Simulation summary

When TbCo9Si4 [I4/mcm, tetragonal] is calculated with PBE, the lattice constant a is 7.697 Å and the lattice constant c is 11.43 Å. When it is measured, a = 7.75, c = 11.479 Å (polycrystal, 295 K, powder X-ray diffraction).
When K<sub>2</sub>Cs<sub>2</sub>NCl [Pm] (using the Cs<sub>2</sub>Rb<sub>2</sub>NCl cell parameters) is calculated with PBEsol, the mean distance to the nearest neighbour is 2.813 Å and the mean distance from the K site to its first shell of neighbours is 2.722 Å.
We ran PBE on Al<sub>2</sub>GaN<sub>3</sub> [P3m1] ((0001) in-plane biaxial strain of -3%, no out-of-plane cell relaxation) and found that its hole mass (harmonic mean over directions) is 0.705 m_e, its energy relative to the unstrained cell is 32.02 meV/atom and its mean in-plane stress, positive in tension is -16.37 GPa.
When HfBaO<sub>2</sub>F<sub>2</sub> [R3m] (P = 4.5 GPa) is calculated with PBE, the lattice constant a is 3.835 Å, the lattice constant c is 20.29 Å, the density is 7.439 g/cm³, the mean distance to the nearest neighbour is 2.193 Å, the shortest distance from F to its first shell of neighbours is 2.210 Å and the longest distance from F to its first shell of neighbours is 2.860 Å.
We ran SevenNet-l3i5 (machine-learned potential) on AlFeLa<sub>2</sub>O<sub>6</sub> [P4/mmm] and found that its lowest optical phonon at the zone centre (negative if imaginary) is -149.5 cm⁻¹.
We ran PBE on La2PdCoSi4 [Amm2] and found that its volume is 19 Å³ per atom.
We ran LDA on a free-standing 2D crystal of Mo<sub>2</sub>SSe<sub>3</sub> and found that its calculated smallest direct gap is 1.640 eV.
When cubic SnBaO<sub>3</sub> (uniaxially strained by -0.5% along [001]) is calculated with PBE0@PBE, the calculated smallest direct gap is 3.188 eV. Measurements on unstrained SnBaO3 (cubic perovskite, Pm-3m) find a smallest direct gap of 3.57 eV (single crystal, 300 K, STEM-EELS).
We ran PBEsol on In4Se3 [Pnnm] (+1.2% biaxial strain in the (001) plane) and found that its energy relative to the unstrained cell is 1.214 meV/atom and its mean in-plane stress, positive in tension is 0.587 GPa.
We ran PBEsol on SiSn [Imm2] (under biaxial strain of +2.4% in the (001) plane) and found that its volume is 27 Å³ per atom.
When NiCu [P-6m2] (P = 7.5 GPa) is calculated with PBEsol, the mean Fermi velocity is 3.437 10⁵ m/s.
When a free-standing 2D crystal of NbS<sub>2</sub> is calculated with PET-OMat-S (machine-learned potential), the lowest optical phonon at the zone centre (negative if imaginary) is 207.3 cm⁻¹.
When 4H-SiC [P6<sub>3</sub>mc] (uniaxially strained by +2% along [11-20]) is calculated with LAK, the volume is 11 Å³ per atom. Experiment gives unstrained SiC (R3m) a volume of 10.36 Å³/atom (diffraction).
When a sheet of GeS (+2% biaxial strain in its plane) is calculated with rVV10, the electron affinity is 3.4 eV.
We ran PBEsol on AlInZn<sub>2</sub>O<sub>5</sub> [P6<sub>3</sub>/mmc] and found that its density is 5.702 g/cm³, its mean distance to the nearest neighbour is 1.949 Å, its lattice constant a is 3.258 Å, its lattice constant c is 22.34 Å and its mean distance from the Al site to its 5 nearest neighbours is 1.882 Å. In the lab, AlInZn2O5 (P63/mmc) shows a = 3.295, c = 22.56 Å ((1,2)-type).
When MoWSe<sub>2</sub>Te<sub>2</sub> [P3m1] (under biaxial strain of +1.5% in the (0001) plane) is calculated with PET-MAD-S 1.6+D3(BJ) (machine-learned potential), the volume is 23 Å³ per atom.
When WMoO6 [P4mm] is calculated with r²SCAN (remark: doubtful), the hole mass (harmonic mean over directions) is 1.629 m_e.
We ran PBEsol on Li<sub>3</sub>Fe<sub>3</sub>Se<sub>4</sub> [Cm] (remark: not the ground state) and found that its density of states within about 0.2 eV of the Fermi level is 0.922 states/eV per atom, its spin polarisation near the Fermi level is -79.18 % and its largest spin moment on one atom is 3.027 μB.
When Sr2GeReO6 [P-3m1] is calculated with PBEsol (remark: not the ground state), the density of states within about 0.2 eV of the Fermi level is 0.242 states/eV per atom and the spin polarisation near the Fermi level is 42.82 %.
We ran Stillinger-Weber (force field) on Cd<sub>6</sub>S<sub>3</sub>Se<sub>2</sub>Te [P3m1] ((0001) in-plane biaxial strain of +1.5%, no out-of-plane cell relaxation) and found that its energy relative to the unstrained cell is 4.885 meV/atom and its mean in-plane stress, positive in tension is 1.863 GPa.
We ran optB86b-vdW on BaMnSb2 [I4/mmm] (-0.75% uniaxial strain along [001]) and found that its net magnetic moment is 0.0 μB per atom.
We ran MACE-MPA-0+D3(BJ) (machine-learned potential) on InSc<sub>2</sub>YN<sub>4</sub> [R3m] (under biaxial strain of -2.4% in the (0001) plane) and found that its volume is 12 Å³ per atom.
When K2LiBiI6 [Fm-3m] is calculated with PBE (remark: doubtful: it includes the strain energy of another functional's geometry), the formation energy is -1.1 eV per atom.
We ran PBE on MnCdS<sub>2</sub> [R3m] (remark: not the ground state) and found that its lowest optical phonon at the zone centre (negative if imaginary) is 51.23 cm⁻¹.
When ZnCdMg<sub>6</sub>Se<sub>8</sub> [Cmmm] (under biaxial strain of +0.5% in the (100) plane) is calculated with LDA, the lattice constant a is 7.618 Å, the lattice constant b is 21.78 Å, the lattice constant c is 3.828 Å, the density is 4.996 g/cm³, the mean distance to the nearest neighbour is 2.684 Å and the shortest distance from Zn to its first shell of neighbours is 2.612 Å.
When ordered In0.5Ga0.25Al0.25N [#8] (under biaxial strain of +2% in the (001) plane, other dimensions fixed) is calculated with HSE06@PBE, the calculated band gap is 1.5 eV.
We ran MEAM (force field) on Fe<sub>5</sub>Mn [P-3m1] (under biaxial strain of -0.75% in the (0001) plane) and found that its energy relative to the unstrained cell is 1.439 meV/atom and its mean in-plane stress, positive in tension is -2.637 GPa.
We ran HSE06@PBE on Sr<sub>2</sub>Rb<sub>2</sub>Cl<sub>3</sub>I<sub>3</sub> [Pmmm] and found that its calculated band gap is 4.5 eV.
When CuSb<sub>2</sub>Au [Cmmm] is calculated with LDA, the volume is 20 Å³ per atom.
We ran PBE+U on SrP<sub>2</sub>V<sub>2</sub>O<sub>8</sub> [R-3] and found that its formation energy is -2.8 eV per atom.
We ran revTPSS on zincblende GaP [F-43m] and found that its volume is 20 Å³ per atom. Experimentally, it has a volume of 20.24 Å³/atom (diffraction).
We ran PBEsol on Sn<sub>2</sub>InAu [P-3m1] and found that its density of states within about 0.2 eV of the Fermi level is 0.357 states/eV per atom and its mean Fermi velocity is 9.271 10⁵ m/s.